Calculated properties

HSE06@PBE predicts that a V<sub>Te</sub><sup>0</sup> center (site 3 of 4) in a sheet of BiSbSeTe<sub>2</sub> (20-atom supercell) has a calculated widest gap near the Fermi level of 0.684 eV and a calculated gap between filled and empty levels of 0.684 eV.
r²SCAN predicts that F substituting for O (4-fold site) in InCu7O4 (C2/m) (1 in 12) has a calculated widest gap near the Fermi level of 0.434 eV and a calculated gap between filled and empty levels of 0.000 eV.
HSE06@PBE predicts that hexagonal lanthanum oxide has a calculated widest gap near the Fermi level of 5.595 eV and a calculated gap between filled and empty levels of 5.595 eV. As measured, La2O3 (P-3m1) has a band gap of 5.4 eV (single crystal, optical absorption edge).
PBEsol gives a V<sub>Te</sub><sup>0</sup> center in ordered ZnS<sub>0.5</sub>Te<sub>0.5</sub> (P-4m2) (32-atom supercell) a calculated widest gap near the Fermi level of 1.190 eV and a calculated gap between filled and empty levels of 1.190 eV. Experiment gives undoped ZnS0.5Te0.5 (alloy) a band gap of 2.36 eV.
HSE06@PBE predicts that B substituting for Ga (site 2 of 2) in GaAl2N3 (P3m1) (1 in 8) has a calculated widest gap near the Fermi level of 4.273 eV and a calculated gap between filled and empty levels of 4.273 eV. Experiment gives GaAl2N3 (alloy, P63mc) a band gap of 4.87 eV (film, optical transmittance and reflectance).
PBE predicts that Hg substituting for In in a sheet of InTe (1 in 18) has a calculated widest gap near the Fermi level of 1.354 eV and a calculated gap between filled and empty levels of 0.000 eV.
PBE+D3(BJ) gives a neutral S-on-Se antisite (site 3 of 3) in Hf2SSe3 (P3m1) (24-atom cell) a calculated widest gap near the Fermi level of 0.388 eV and a calculated gap between filled and empty levels of 0.388 eV. Experimentally, undoped Hf2SSe3 (alloy, P-3m1) has a band gap of 1.35 eV (300 K, optical absorption edge).
SCAN gives PdPtSe<sub>2</sub>S<sub>2</sub> (P2<sub>1</sub>/c) a calculated widest gap near the Fermi level of 0.494 eV and a calculated gap between filled and empty levels of 0.494 eV.
r2SCANh predicts that an In<sub>Sc</sub><sup>0</sup> center in ordered Sc<sub>0.5</sub>In<sub>0.25</sub>Al<sub>0.25</sub>N (Pmmm) (32-atom supercell) has a calculated widest gap near the Fermi level of 2.373 eV and a calculated gap between filled and empty levels of 2.373 eV.
revPBE+D3(BJ) predicts that a Se<sub>S</sub> center in SbSBr (antimony sulfobromide) (Pnma) (1-in-8 replacement) has a calculated widest gap near the Fermi level of 1.626 eV and a calculated gap between filled and empty levels of 1.626 eV. In experiments on undoped SbSBr (Pnma), the optical gap is 2.2 eV (approximate, light absorption).
HSE06 gives In2AlP3 (P3m1) a calculated widest gap near the Fermi level of 1.888 eV and a calculated gap between filled and empty levels of 1.888 eV.
HSE06@PBE gives a V<sub>Te</sub><sup>0</sup> center in LiSbTe<sub>2</sub> (P-3m1) (36-atom supercell) a calculated widest gap near the Fermi level of 0.845 eV and a calculated gap between filled and empty levels of 0.845 eV.
PBE0@PBE gives HfSiO<sub>4</sub> (hafnium silicate) (F-43m) a calculated widest gap near the Fermi level of 7.175 eV and a calculated gap between filled and empty levels of 7.175 eV. In the lab, HfSiO4 (amorphous) shows a band gap of 6.0 eV.
HSE06 gives vacancy-ordered double perovskite cesium tellurium chloride (Fm-3m) a calculated widest gap near the Fermi level of 3.664 eV and a calculated gap between filled and empty levels of 3.664 eV. Experimentally, it has an optical gap of 3.15 eV (powder, 300 K, UV-vis absorption).
LDA gives Rb substituting for Ba in BaMg2P2 (P-3m1) (25% Rb) a calculated widest gap near the Fermi level of 1.185 eV and a calculated gap between filled and empty levels of 0.000 eV.
LDA+U gives a V<sub>Cu</sub><sup>0</sup> center in cuprite cuprous oxide (24-atom supercell) a calculated widest gap near the Fermi level of 0.761 eV and a calculated gap between filled and empty levels of 0.000 eV. Experimentally, undoped Cu2O (Pn-3m) has a band gap of 2.17 eV (0 K).